DFT results

Formula, Symmetry, System, Theory, Result, expt.
Cu2 Mg1 Sr1 Zn2, "P-3m1, No. 164", -, HSE12s, DOS within ~0.2 eV of E_F 0.384 states/eV per atom, -
Ag3 La1 Si2, "Cmmm, No. 65", lattice fixed to that of LaAg3Al2, SOGGA, DOS within ~0.2 eV of E_F 0.366 states/eV per atom, -
B19 MoPt, -, "uniaxially strained by +1% along [001], zero transverse strain", DFT (r2SCAN), DOS within ~0.2 eV of E_F 0.652 states/eV per atom; mean carrier speed at the Fermi energy 4.047 10⁵ m/s; strain energy per atom 2.223 meV/atom; longitudinal stress in uniaxial tension (+) or compression (−) 4.830 GPa, -
CoCu2In2, P3m1, at 4 GPa, MVS, DOS within ~0.2 eV of E_F 0.681 states/eV per atom, -
Mo3 Nb4 Ru2, "P-3m1, No. 164", -, hybrid DFT (HSE06), DOS within ~0.2 eV of E_F 0.469 states/eV per atom, -
Al1 F6 Pd1, "C2/m, No. 12", -, vdW-DF-cx, DOS within ~0.2 eV of E_F 0.715 states/eV per atom, -
In2GaAsBi2, I-4m2, -, DFT (r2SCAN), DOS within ~0.2 eV of E_F 0.040 states/eV per atom, -
YSc3C2Se2, P3m1, -, DFT-LDA, DOS within ~0.2 eV of E_F 0.103 states/eV per atom, -
platinum, -, +1% biaxial (110) strain at constant perpendicular cell length, WC, DOS within ~0.2 eV of E_F 1.837 states/eV per atom; mean carrier speed at the Fermi energy 4.220 10⁵ m/s; ħω_p (directional average) 8.619 eV; directionally averaged resistivity–mean free path product 3.515 10⁻¹⁶ Ω m²; strain energy per atom 5.939 meV/atom; average in-plane stress (tensile positive) 5.795 GPa, unstrained Pt (Fm-3m): plasma energy 5.15 eV (Drude fit by eye to infrared optical constants)
Pd5 Ta1, "Cmmm, No. 65", -, DFT (PBEsol), DOS within ~0.2 eV of E_F 0.523 states/eV per atom; shear modulus (VRH average) 89.65 GPa; Hill Young's modulus E_H 236.4 GPa; isotropic Poisson ratio (VRH) 0.318; polycrystalline longitudinal sound velocity 5.033 km/s; transverse elastic wave velocity in the polycrystal 2.598 km/s, -
ScZrGa, P4/nmm, -, optB86b-vdW, DOS within ~0.2 eV of E_F 0.776 states/eV per atom, -
Ag1 Ru2, "P6_3/mmc, No. 194", -, hybrid DFT (HSE06), DOS within ~0.2 eV of E_F 0.659 states/eV per atom, -
rocksalt chromium monocarbide, -, biaxially strained by +1.6% in the (110) plane, hybrid DFT (HSE06), DOS within ~0.2 eV of E_F 0.118 states/eV per atom; spin polarization P close to the Fermi level 41.01 %; largest local magnetic moment (spin contribution) 2.212 μB; strain energy per atom -5.891 meV/atom; average in-plane stress (tensile positive) 2.604 GPa, -
Lu1 O3, "Cmcm, No. 63", +2% biaxial (001) strain at constant perpendicular cell length, r2SCAN+rVV10, DOS within ~0.2 eV of E_F 1.084 states/eV per atom; strain energy per atom 5.644 meV/atom; average in-plane stress (tensile positive) 4.005 GPa, -
tetragonal monostrontium ruthenate, "I4/mcm, No. 140", -2% axial strain in the [001] direction, AM05, DOS within ~0.2 eV of E_F 0.619 states/eV per atom; spin polarization P close to the Fermi level -14.44 %; largest local magnetic moment (spin contribution) 0.976 μB, "SrRuO3 (Pnma): ordered moment 1.4 μB (for Ru, at a low temperature, by neutron diffraction, on a powder)"
As2 Au1 Sb1, "I-42d, No. 122", -, vdW-DF3-opt1, DOS within ~0.2 eV of E_F 0.241 states/eV per atom, -